Calculated properties

Calculations on K2PdC2 [P-3m1, No. 164] (+0.5% uniaxial strain along [0001]) with DFT (PBEsol) yield an a-axis lattice constant of 5.087 angstrom, a c-axis length of 5.251 angstrom, a density ρ of 2.944 g cm⁻³, a ⟨dNN⟩ of 2.100 angstrom, a shortest Pd–X distance (X in the first shell) of 1.989 angstrom and a largest Pd–ligand distance in the first coordination shell of 1.989 angstrom. In the lab, unstrained K2PdC2 (P-3m1) shows a = 5.076 Å (4 K, neutron powder diffraction).
Calculations on fluorite-type NiSi2 (at 15 GPa) with DFT (PBEsol) yield an a-axis lattice constant of 5.251 angstrom, a density ρ of 5.270 g cm⁻³, a ⟨dNN⟩ of 2.274 angstrom, a shortest Si–X distance (X in the first shell) of 2.274 angstrom, a largest Si–ligand distance in the first coordination shell of 2.274 angstrom and a relative volume change of -7.552 %. Experimentally, NiSi2 (Fm-3m) at ambient pressure has a = 5.407 Å (bulk) and a density of 4.8 g/cm³ (300 K).
With DFT (PBEsol), we obtain for beta-Sn (at 1.5 GPa) an a-axis lattice constant of 5.779 angstrom, a c-axis length of 3.139 angstrom, a density ρ of 7.524 g cm⁻³, a ⟨dNN⟩ of 2.994 angstrom, a shortest Sn–X distance (X in the first shell) of 2.994 angstrom and a largest Sn–ligand distance in the first coordination shell of 3.139 angstrom. In the lab, Sn (body-centred tetragonal, I41/amd) at ambient pressure shows a = 5.832, c = 3.181 Å (298 K). In the lab, Sn (white tin (β, body-centred tetragonal), I41/amd) at ambient pressure shows a density of 7.3 g/cm³.
With DFT (PBEsol), we obtain for antifluorite Li2O (at 5 GPa) an a-axis lattice constant of 4.505 angstrom, a density ρ of 2.171 g cm⁻³, a ⟨dNN⟩ of 1.951 angstrom, a shortest Li–X distance (X in the first shell) of 1.951 angstrom, a largest Li–ligand distance in the first coordination shell of 1.951 angstrom and a relative volume change of -5.199 %. As measured, Li2O (Fm-3m) at ambient pressure has a density of 2013 kg/m³ (298 K). As measured, Li2O (fluorite, Fm-3m) at ambient pressure has a = 4.62 Å (X-ray diffraction).
With DFT (PBEsol), we obtain for InAl2Sb3 [I-4m2, No. 119] an a-axis lattice constant of 4.453 angstrom, a c-axis length of 18.75 angstrom, a density ρ of 4.770 g cm⁻³ and a ⟨dNN⟩ of 2.700 angstrom.
With DFT (PBEsol), we obtain for antifluorite Li2Se [Fm-3m, No. 225] an a-axis lattice constant of 5.947 angstrom, a density ρ of 2.933 g cm⁻³, a ⟨dNN⟩ of 2.575 angstrom, a shortest Se–X distance (X in the first shell) of 2.575 angstrom and a largest Se–ligand distance in the first coordination shell of 2.575 angstrom. In experiments on it, a = 6.017 Å (295 K) and the density is 2.91 g/cm³.
With DFT (PBEsol), we obtain for NbW [Pm-3m, No. 221] an a-axis lattice constant of 3.207 angstrom, a density ρ of 13.94 g cm⁻³ and a ⟨dNN⟩ of 2.777 angstrom.
Calculations on PtS [P42/mmc] (at 3 GPa) with DFT (PBEsol) yield an a-axis lattice constant of 3.436 angstrom, a c-axis length of 6.068 angstrom, a density ρ of 10.53 g cm⁻³, a ⟨dNN⟩ of 2.292 angstrom, a shortest Pt–X distance (X in the first shell) of 2.292 angstrom and a largest Pt–ligand distance in the first coordination shell of 2.292 angstrom. In the lab, PtS (cooperite, P42/mmc) at ambient pressure shows a = 3.47, c = 6.1 Å and a density of 10.254 g/cm³ (298 K, X-ray diffraction).
With DFT (PBEsol), we obtain for Ga2AlP2Sb [I-4m2, No. 119] an a-axis lattice constant of 4.018 angstrom, a c-axis length of 16.94 angstrom, a density ρ of 4.252 g cm⁻³ and a ⟨dNN⟩ of 2.427 angstrom.
With DFT (PBEsol), we obtain for B2 NiAl an a-axis lattice constant of 2.862 angstrom, a density ρ of 6.069 g cm⁻³ and a ⟨dNN⟩ of 2.478 angstrom. Measurements on it find a = 2.887 Å (B2 (CsCl type), stoichiometric) and a density of 5.86 g/cm³.
With DFT (PBEsol), we obtain for WMoCSi [P3m1, No. 156] an a-axis lattice constant of 2.961 angstrom, a c-axis length of 6.502 angstrom, a density ρ of 10.76 g cm⁻³ and a ⟨dNN⟩ of 2.277 angstrom.
With DFT (r2SCAN), we obtain for AlB2N2P [P3m1, No. 156] an a-axis lattice constant of 2.987 angstrom, a c-axis length of 7.422 angstrom, a density ρ of 3.115 g cm⁻³, a ⟨dNN⟩ of 1.654 angstrom, a shortest Al–X distance (X in the first shell) of 1.851 angstrom and a largest Al–ligand distance in the first coordination shell of 1.851 angstrom.